| Compound | Symmetry | System | Theory | Remark | Result | measured |
|---|---|---|---|---|---|---|
| InGa₃PSb₃ | No. 156 | -3% axial strain in the [11̄00] direction | r2SCAN | - | lattice parameter a 4.198 angstrom; lattice constant c 14.25 angstrom; mass per unit volume 5.389 g/cc; average nearest-neighbor distance 2.575 angstrom; minimum first-shell coordination distance d_min of Sb 2.605 angstrom; largest Sb–ligand distance in the first coordination shell 2.738 angstrom | - |
| HfGe | Cmcm | - | PBEsol | - | λep 0.268; electron mean free path at 300 K 10.27 nm | - |
| BaAu2Ga2 | I4/mmm | +0.75% uniaxial strain along [001] | r2SCAN | - | lattice parameter a 4.566 angstrom; lattice constant c 11.16 angstrom; mass per unit volume 9.577 g/cc; average nearest-neighbor distance 2.815 angstrom; minimum first-shell coordination distance d_min of Ga 2.630 angstrom; largest Ga–ligand distance in the first coordination shell 2.630 angstrom | - |
| monoclinic Cu₂SiS₃ | - | +2.4% axial strain in the [001] direction | LDA | - | calculated bandgap energy 1.00 eV | unstrained Cu2SiS3 (Cc): band gap 2.56 eV (powder) |
| Al₄NAs₃ | No. 38 | +1% biaxial strain parallel to (001) | PBEsol | - | cell volume per atom 19.2 A^3/atom | - |
| rhombohedral BiAlO₃ | - | - | r2SCAN | without LO-TO splitting | highest phonon wavenumber at q = 0 (without LO–TO splitting) 743 1/cm | - |
| InB₄N₅ | No. 119 | - | r2SCAN | - | mass per unit volume 5.139 g/cc; average nearest-neighbor distance 1.644 angstrom; lattice parameter a 2.690 angstrom; lattice constant c 20.37 angstrom; mean bond length between the In site and its 4 nearest neighbours 2.095 angstrom | - |
| Tl₂AlGaS₄ | No. 121 | - | r²SCAN+SOC | - | cell volume per atom 24.8 A^3/atom | - |